Calculated properties

[DFT-r2SCAN] rhombohedral C3 N1 Ta1 Zr3 in R3m, No. 160: ρ(300 K) = 25.4 μΩ cm
[Boltzmann equation in r2SCAN, with Mg's mass set to 200.6] rhombohedral ordered Mg0.5Hg0.5Te in R3m, No. 160, temperature: 300, mass of: Mg, mass: 200.6: average lattice thermal conductivity at 300 K (BTE, r2SCAN) with the atomic mass of one element changed = 1.72 W/(m K), largest principal value of the r2SCAN BTE lattice thermal conductivity tensor at 300 K with the mass of one element artificially altered = 1.77 W/(m K), lattice thermal conductivity along the least conductive direction at 300 K (BTE, r2SCAN, one element's atomic mass modified) = 1.62 W/(m K), κ_lat anisotropy ratio (max/min) at 300 K from the r2SCAN phonon BTE with mass substitution on a single element = 1.09, isotopically pure average lattice thermal conductivity at 300 K (r2SCAN, BTE, one element's mass changed) = 1.75 W/(m K), r²SCAN BTE mode-averaged phonon linewidth normalized by frequency at 300 K with mass substitution on one element = 4.30 %
[r2SCAN+rVV10] monoclinic Na2 O4 Se1 in P21/c, No. 14: net magnetization = 0.00 μB per atom
[DFT-r2SCAN] orthorhombic Nb1 P1 Se1 in Immm, No. 71: atomic volume = 17.6 Å3/atom; vs measured: volume 17.15 Å³/atom (diffraction)
[DFT-r2SCAN] rhombohedral Hg1 P1 Sb1 in R3m, No. 160: minimum plasma frequency over polarization directions = 1.65 eV, plasma frequency anisotropy ω_p,mid/ω_p,max along the principal axes = 0.73, solar absorptance of a flat surface = 58 %, luminous transmittance in daylight (10 nm film) = 23 %, plasmonic figure of merit −ε′/ε″ at 633 nm = 0.00, reflectance at 633 nm = 44 %
[r2SCAN+rVV10] trigonal Mn1 S6 Ti2 in P-3m1, No. 164 (remark: the magnetic order is undecided): net magnetization = 0.33 μB per atom
[DFT-r2SCAN] rhombohedral C4 Nb1 Zr3 in R-3m, No. 166: redness minus yellowness (a* − b*) = -0.4
[DFT-r2SCAN] CuZnW2O8 in P-1: lowest optical phonon frequency at Γ = 65 cm^-1
[r2SCAN+rVV10] orthorhombic Ag2 Se1 Sn1 Te2(010) slab in Cmc21, No. 36 (remark: perhaps lowered by a distortion): E_surf = 0.31 J/m^2
[r2SCANh] monoclinic B3 Bi2 Na3 O9 in P21/c, No. 14: atomic volume = 12.7 Å3/atom
[DFT-HSE06] monoclinic Ca1 Te4 Y2 in C2/m, No. 12, temperature: 300: HSE06 lattice thermal conductivity κ_lat in the c direction at 300 K from the phonon Boltzmann equation = 2.48 W/(m K)
[DFT-r2SCAN] tetragonal Cu2 Mg1 Pd6 in P42/mnm, No. 136: root-mean-square Fermi speed ⟨v_F²⟩^(1/2) = 4.07 10⁵ m/s, unscreened plasma frequency along a = 4.44 eV, plasma frequency along the b axis = 4.44 eV, c-axis plasma frequency = 4.57 eV
[r2SCAN+rVV10] tetragonal Be1 Cu2 Ge1 Te4 in I-4, No. 82: density = 5.92 g/cm3, formation energy ΔE_cp relative to the most competing phases = 10 meV/atom, E_coh = 3.47 eV atom⁻¹
[DFT-r2SCAN] open-framework Si (Si24): E_form = 0.11 eV atom⁻¹
[DFT-HSE06] scheelite-type NaLaW2O8 in I-4, No. 82: calculated smallest direct gap = 5.85 eV, calculated electronic band gap E_g with SOC included = 5.73 eV, density = 6.50 g/cm3, formation energy ΔE_cp relative to the most competing phases = -19 meV/atom; vs measured: NaLaW2O8 (I41/a): optical gap 4.07 eV (powder, UV absorption spectroscopy)
[DFT-HSE06] tetragonal Ba3 N1 Sn1 in P4/mmm, No. 123: density = 5.34 g/cm3, formation energy ΔE_cp relative to the most competing phases = 94 meV/atom
[DFT-HSE06] triclinic ordered Ga0.5Al1.5O3 in P-1, No. 2: calculated energy gap = 5.81 eV; vs measured: Ga0.5Al1.5O3 (alloy, R-3c): band gap 7.88 eV (film, XPS energy-loss onset)
[r2SCAN's bands fitted to HSE06's (with spin-orbit coupling)] trigonal ordered CdSe0.5S0.5 in P3m1, No. 156: band-gap energy of the bands employed, from HSE06 with spin-orbit coupling (SOC) = 1.62 eV
[harmonic phonons (r2SCAN+U, with PBEsol+U's Born charges)] triclinic Cr8 O21 in P1, No. 1: lowest optical phonon frequency at Γ from r2SCAN+U (negative if imaginary) = 32 cm^-1, ω_max(Γ) (r2SCAN+U, no LO-TO splitting) = 1090 cm^-1, r2SCAN+U frequency of the lowest cell-doubling zone-boundary phonon (imaginary modes listed as negative) = 15 cm^-1, wavenumber of the largest imaginary mode at the r²SCAN+U level (written as negative, 0 if absent) = 0 cm^-1, highest lattice vibrational frequency from r2SCAN with a Hubbard U correction = 1095 cm^-1, average phonon frequency (r2SCAN+U) = 433 cm^-1
[DFT-r2SCAN] Sc5SbTe4 in I4/m: superconducting gap variation over the Fermi surface (r2SCAN) = 55 %, clean-limit coherence length (r2SCAN) = 267 nm, r2SCAN London penetration depth λ_L in the clean limit = 56 nm, λ⟨ω²⟩ (r2SCAN) = 134 meV², logarithmic average phonon frequency ω_log in r2SCAN = 13.1 meV, thermodynamic critical field H_c at 0 K = 17 mT
[r2SCAN, harmonic] rhombohedral C1 N4 Ti5 in R-3m, No. 166: highest r2SCAN phonon frequency = 702 cm^-1, min. cell-doubling phonon freq. (r2SCAN, imaginary as negative) = 83 cm^-1, upper-to-lower edge frequency ratio of the lowest phonon band gap (r2SCAN, 1 if no gap) = 1.28, harmonic ρc_v(298 K) from r2SCAN = 3.121 MJ/(m³·K)
[Boltzmann equation in r2SCAN] beta-Al2TiO5 in Cmcm, No. 63: relative coherence contribution to the lattice thermal conductivity at 300 K (BTE, r2SCAN) = 6.70 %, mean relative phonon linewidth at 300 K (r2SCAN) = 2.4 %, isotropic average of the lattice thermal conductivity tensor at 300 K (Boltzmann transport, r2SCAN meta-GGA) = 12.47 W/(m K); vs measured: thermal conductivity 2 W/(m K)
[DFT-r2SCAN] PtTe2 in P-3m1, no spin: atomic volume = 26.2 Å3/atom; vs measured: PtTe2 (P-3m1): volume 24.43 Å³/atom (diffraction)
[DFT-r2SCAN] monoclinic B2 Ni3 Zn1 in C2/m, No. 12: atomic volume = 9.2 Å3/atom; vs measured: volume 9.49 Å³/atom (293 K, diffraction)